First-principles data

1. cubic PtAlSi (F-43m, #216): PBE mean atomic volume 16.6 Å^3/atom
2. orthorhombic K4S3Cl2 (Pmn21, #31): r2SCAN+rVV10 mean atomic volume 28.2 Å^3/atom
3. monoclinic Li2Si3B2O10 (C2, #5): PBE0 mean atomic volume 10.2 Å^3/atom
4. orthorhombic TiGeO4 (Cmmm, #65): r2SCAN mean atomic volume 9.9 Å^3/atom
5. cubic LiNi2Sn (Fm-3m, #225): r2SCAN mean atomic volume 13.1 Å^3/atom; vs measured: volume = 13.25 Å³/atom (diffraction)
6. WMnB2 (Amm2): r2SCAN mean atomic volume 9.6 Å^3/atom
7. orthorhombic CuMgGaTe3 (C2221, #20): HSE06 mean atomic volume 29.6 Å^3/atom
8. orthorhombic ScTaO3F2 (Pba2, #32): PBE0 mean atomic volume 13.1 Å^3/atom
9. orthorhombic Ba2MgP2 (Ibam, #72): r2SCAN+rVV10 mean atomic volume 29.7 Å^3/atom
10. orthorhombic Hg3S2I2 (Imma, #74): r2SCAN+rVV10 mean atomic volume 31.3 Å^3/atom
11. monoclinic Mo3Se2Br (P21/m, #11): rev-vdW-DF2 mean atomic volume 23.7 Å^3/atom
12. hexagonal dipotassium peroxide (P-62m, #189): r2SCAN+rVV10 mean atomic volume 17.5 Å^3/atom; vs measured: K2O2 (Cmce): volume = 19.10 Å³/atom (diffraction)
13. rhombohedral LaBN2 (R-3m, #166): r2SCAN mean atomic volume 16.8 Å^3/atom; vs measured: LaBN2 (P-1): volume = 12.64 Å³/atom (diffraction)
14. hexagonal ordered Ba0.5Sr0.5Ga2 (P6/mmm, #191): r2SCAN mean atomic volume 27.2 Å^3/atom
15. hexagonal ScCd3 (P63/mmc, #194): r2SCAN mean atomic volume 21.1 Å^3/atom; vs measured: volume = 21.05 Å³/atom (diffraction)
16. RaAcAu3Pb (P3m1): r2SCAN mean atomic volume 30.3 Å^3/atom
17. B2 YbAg: PBE mean atomic volume 24.6 Å^3/atom; vs measured: volume = 24.89 Å³/atom (diffraction)
18. MgH2 (Pa-3): r2SCAN+rVV10 mean atomic volume 9.1 Å^3/atom; vs measured: MgH2 (P42/mnm): volume = 10.27 Å³/atom (diffraction)
19. ScPt (Cmcm): r2SCAN mean atomic volume 18.1 Å^3/atom; vs measured: ScPt (Pm-3m): volume = 17.48 Å³/atom (diffraction)
20. tetragonal Zn2GeSe4 (I-42m, #121): optB86b-vdW mean atomic volume 24.3 Å^3/atom
21. tetragonal VW8AlSi2 (P42/mmc, #131): r2SCAN mean atomic volume 14.8 Å^3/atom
22. orthorhombic NbBr2F2 (Immm, #71): r2SCAN+rVV10 mean atomic volume 21.3 Å^3/atom
23. trigonal sodium sulphite (P-3, #147): r2SCAN mean atomic volume 13.0 Å^3/atom; vs measured: volume = 13.10 Å³/atom (diffraction)
24. orthorhombic La3Al2Si2 (Immm, #71): PBEsol mean atomic volume 24.7 Å^3/atom